## orthorhombic HgPNI2 (Amm2), 3 GPa
rev-vdW-DF2 results
remark: doubtful: the k-points may have missed a band edge, or a crossing of bands
me*: 0.71 mₑ

## WMoS3Te (P3m1), +3% biaxial strain in the (0001) plane
PBE+D3(BJ) results
remark: without LO-TO splitting
highest Γ-point phonon frequency: 433 1/cm

## demicheleite-(Cl) (BiSCl), -1.5% uniaxial strain parallel to [010]
PBEsol+D3(BJ) results
calculated smallest valence-to-conduction band gap at the same k-point: 1.868 eV
experimental value: unstrained BiSCl (Pnma): band gap 1.89 eV (experimental value quoted from Springer Materials)

## Li2VSe2 (P-4m2), +6.75% shear strain between [001] and [100]
LDA results
average DOS within approximately ±0.2 eV of the Fermi level: 0.521 states/eV per atom
spin polarization P close to the Fermi level: 83.03 %
maximum atom-resolved spin moment: 2.257 μ_B

## trigonal Mo3LiSe6 (P-3m1)
PBE+D3(BJ) results
formation energy: -0.52 eV/atom

## InGa3Al2P6 (Pm)
r2SCAN results
me*: 0.31 mₑ

## tetragonal WZrO5 (I4mm), 1.5 GPa
PBEsol results
calculated smallest valence-to-conduction band gap at the same k-point: 1.404 eV

## α-PtO2 (P6_3mc), -2% uniaxial strain parallel to [1-100]
PBE+D3(BJ) results
calculated smallest valence-to-conduction band gap at the same k-point: 1.893 eV

## orthorhombic InAuClBr (Amm2), at the lattice parameters of AgInClBr
optB88-vdW results
Fermi velocity averaged over the Fermi surface: 3.787 10⁵ m/s

## CaTbFe (Pnma)
PBE results
atomic volume: 27.2 A^3/atom

## hexagonal diamond Si, -1.5% isotropic strain within the (0001) plane
GW (G₀W₀@LDA) results
calculated smallest valence-to-conduction band gap at the same k-point: 1.883 eV
experimental value: unstrained Si (diamond structure, Fd-3m): smallest direct gap 3.35 eV (at Gamma point)

## monoclinic In4Ag6AuNi (Cm), -2% isotropic strain within the (010) plane
rev-vdW-DF2 results
average DOS within approximately ±0.4 eV of the Fermi level: 0.353 states/eV per atom

## hexagonal TaNbP2 (P-6m2), -2% uniaxial strain parallel to [1-100]
PBE results
atomic volume: 15.8 A^3/atom

## rhombohedral SbVC2 (R3m)
PBE+D3(BJ) results
atomic volume: 16.0 A^3/atom

## RuCoPdNi (Pmmm)
MACE-MPA-0 (machine-learned potential) results
atomic volume: 12.9 A^3/atom

## 3C-SiC (F-43m)
r2SCAN+D3(BJ) results
ΔE (vs. R3m phase): -0.06 meV per atom

## tetragonal PdCo4Fe5 (P4/m), -2.4% uniaxial strain parallel to [110]
PBEsol results
average DOS within approximately ±0.2 eV of the Fermi level: 0.770 states/eV per atom
spin polarization P close to the Fermi level: -57.02 %
maximum atom-resolved spin moment: 2.737 μ_B
uniaxial normal stress (compression negative): -0.576 GPa

## LuTe (F-43m)
PET-OMat-S (machine-learned potential) results
formation energy: -0.68 eV/atom

## trigonal Ga4Te2SeS (P3m1)
PBE+D3(BJ) results
a-axis lattice constant: 3.895 angstrom
c: 16.10 angstrom
mass density: 5.063 g/cc
average nearest-neighbor distance ⟨dNN⟩: 2.495 angstrom

## Nb3MoO6 (R3)
PBEsol results
a-axis lattice constant: 4.851 angstrom
c: 16.33 angstrom
mass density: 7.043 g/cc
average nearest-neighbor distance ⟨dNN⟩: 2.082 angstrom

## orthorhombic BeBrCl (Pbam), ε = -3% along [001], all other strain components zero
GW (G₀W₀@PBE) results
calculated band gap Eg: 8.11 eV

## tetragonal AlLaGe (I4_1md), +1.5% uniaxial strain parallel to [110]
PBE results
average DOS within approximately ±0.2 eV of the Fermi level: 0.256 states/eV per atom
E_strained − E_unstrained: 2.044 meV per atom
uniaxial normal stress (compression negative): 1.722 GPa

## tetragonal Al4NiPt2Co (I4mm), +2% isotropic strain within the (001) plane
PET-OMat-S (machine-learned potential) results
atomic volume: 13.5 A^3/atom

## ZrTiSi2 (Pmmm), at 8 GPa
optB88-vdW results
average DOS within approximately ±0.2 eV of the Fermi level: 0.481 states/eV per atom
Fermi velocity averaged over the Fermi surface: 4.838 10⁵ m/s

## monoclinic Ni3CoGe2Si2 (Pm)
SevenNet-0 (machine-learned potential) results
compression modulus: 156 GPa

## rhombohedral ZrCaSb2 (R-3m), at the lattice parameters of CaZrBi2
PBE results
average nearest-neighbor distance ⟨dNN⟩: 3.063 angstrom
Sb-site bond length averaged over the 6 nearest neighbours: 3.124 angstrom

## FeCoB2 (P21/m)
MACE-MPA-0 (machine-learned potential) results
formation energy: -0.37 eV/atom

## trigonal WNbS2Se2 (P3m1), -1.6% isotropic strain within the (0001) plane
LDA results
atomic volume: 18.2 A^3/atom

## NbVNi6 (C2/m), -2% uniaxial strain along [001]
PBE results
average DOS within approximately ±0.2 eV of the Fermi level: 0.536 states/eV per atom

## Sn3Si (P-4m2), -0.8% uniaxial strain along [110]
PBEsol results
atomic volume: 30.6 A^3/atom

## trigonal TiMo2Se6 (P-3m1), at the lattice parameters of Hf2TiSe6
rev-vdW-DF2 results
calculated band gap Eg: 0.00 eV

## orthorhombic PtIrCoRuSi8 (Pmm2), +1.2% isotropic strain within the (001) plane
PET-OMat-S (machine-learned potential) results
E_strained − E_unstrained: 2.309 meV per atom
mean in-plane normal stress in the tension-positive convention: 1.934 GPa